Computed values

- CaIrGaSn (Cmc21), at 0.5 gigapascals: rev-vdW-DF2 DOS near EF (about ±0.2 eV) 0.474 states/eV per atom
- Cd2ZnSSe2 (Cmc21): mBJ hole conductivity effective mass (directional harmonic mean) 0.558 mₑ
- Ca2Co2N3 (C2/m), at 15 GPa: PBEsol+DMFT largest lasting magnetic moment of any d shell in the paramagnetic regime 0.363 μ_B, maximum equal-time d-shell moment 1.612 μ_B, quasiparticle mass enhancement 1/Z 1.445
- C14H12N2S4 (P-1): LDA (remark: doubtful) CBM effective mass 2.20 mₑ
- RuGe (P6/mmm): HSE06 DOS near EF (about ±0.2 eV) 0.744 states/eV per atom, C11 209.0 GPa, C12 251.0 GPa, C13 132.3 GPa, C33 293.5 GPa, C44 90.01 GPa
- Ta3WTi2C6 (P-3m1), uniaxial ε_[11-20] = +1%, ε⊥ = 0: PBEsol DOS near EF (about ±0.4 eV) 0.329 states/eV per atom, strain energy Es 1.972 meV atom⁻¹, uniaxial tensile stress (negative in compression) 5.791 GPa
- SnGe6Si (Amm2): PBEsol a-axis length 4.074 Å, b lattice parameter 8.131 Å, unit-cell edge length c 11.53 Å, calculated density 5.069 g/cc, average nearest-neighbor distance 2.452 Å
- Pb2Sn2HgS5 (Cm), +1% biaxial strain in the (001) plane: HSEsol computed direct band gap 1.006 eV
- AgCd2GaO4 (C2): PBEsol R(589 nm) 14.46 %, refractive index at a wavelength of 589 nm 2.064, 589 nm extinction coefficient 0.514, refractive index at a wavelength of 193 nm 1.943, 193 nm extinction coefficient 0.782
- CoPdNi (Imm2): MACE-MPA-0 (machine-learned potential) volume 13 Å³ per atom
- MoSi4C5 (R3m), ε_biax = +1% in the (0001) plane: PBEsol DOS near EF (about ±0.2 eV) 0.134 states/eV per atom, strain energy Es 3.603 meV atom⁻¹, mean in-plane stress (negative in compression) 5.356 GPa
- CsPbGeO3F (P-6m2): SevenNet-0+D3(BJ) (machine-learned potential) softest optical mode frequency at q = 0 (negative if unstable) -198.7 1/cm
- MoPd8 (I4/mmm): GFN1-xTB (tight binding) volume 16 Å³ per atom
- Sc4Si5Ge3 (Cm): PBEsol softest optical mode frequency at q = 0 (negative if unstable) 107.1 1/cm
- C3H9ISn (P21/m), at 4.5 GPa: r²SCAN+D3(BJ) (remark: doubtful: the cells may differ in a second way, such as a distortion that only some of them made, so their differences needn't come from the stated change) computed E_gap 3.5 eV
- VNi2Si2 (I4/mmm): SevenNet-l3i5 (machine-learned potential) (remark: without LO-TO splitting) highest phonon wavenumber at q = 0 (without LO–TO splitting) 580 1/cm
- Mo4MnGaSe8 (F-43m), ε_biax = -2% in the (111) plane: PBEsol magnetic moment per atom 0.3 μB per atom
- FePd2PtNi4 (Pmmm): EAM (force field) (remark: without LO-TO splitting) highest phonon wavenumber at q = 0 (without LO–TO splitting) 267 1/cm
- aluminium diboride (P6/mmm): SevenNet-0 (machine-learned potential) volume 9 Å³ per atom
- Ge2H6O2S (Cmcm), -0.75% uniaxial deformation along [010]: G0W0+BSE exciton binding energy (lowest direct state) 1.173 eV, lowest bright exciton energy 4.603 eV, RI at 589 nm (incl. excitons) 1.773
- Cu6Hf2TaAs6 (P-31m), ε_biax = -3% in the (11-20) plane: optPBE-vdW DOS near EF (about ±0.4 eV) 0.396 states/eV per atom, strain energy Es 14.81 meV atom⁻¹, mean in-plane stress (negative in compression) -4.622 GPa
- PtFe15 (Pm-3m), -1% uniaxial strain along [001]: MEAM (force field) strain energy Es 0.620 meV atom⁻¹, uniaxial tensile stress (negative in compression) -1.680 GPa
- dimanganese boride (I4/mcm), ε_biax = +3% in the (001) plane: MACE-MPA-0 (machine-learned potential) strain energy Es 19.35 meV atom⁻¹, mean in-plane stress (negative in compression) 11.15 GPa
- Li2AlGaSe4 (I-4): PBEsol CBM effective mass 0.26 mₑ
- Fe5Sn2Si (Cmmm): PBEsol (remark: not the ground state) spin polarization around the Fermi energy 14.46 %, maximum spin magnetic moment on a single atom 2.590 μ_B
- YbMnSb2 (P4/nmm), spins parallel: rVV10+SOC (remark: 4f moments left out) DOS near EF (about ±0.4 eV) 0.743 states/eV per atom, maximum spin magnetic moment on a single atom 2.987 μ_B, max. abs. orbital moment on a single atom 0.052 μ_B; vs lab value: YbMnSb2 (orthorhombic Pnma): ordered moment 3.17 μB (single crystal, for Mn, single-crystal neutron diffraction)
- Ti2Se3Te (P3m1): r²SCAN+rVV10 volume 24 Å³ per atom
- TaCo (P4/nmm): r2SCAN volume 14 Å³ per atom
- C10H18Br2N4Te2Sn (P-1): LDA (remark: doubtful) CBM effective mass 1.56 mₑ
- Sn2BiAsSe2S3 (Cm): PET-OMat-S (machine-learned potential) volume 28 Å³ per atom
- V2MoSe4Te2 (P3m1): rVV10 formation energy per atom -0.5 eV atom⁻¹
- SrCd2F6 (C2/m): vdW-DF3-opt1 (remark: doubtful: it includes the strain energy of another functional's geometry) formation energy per atom -2.8 eV atom⁻¹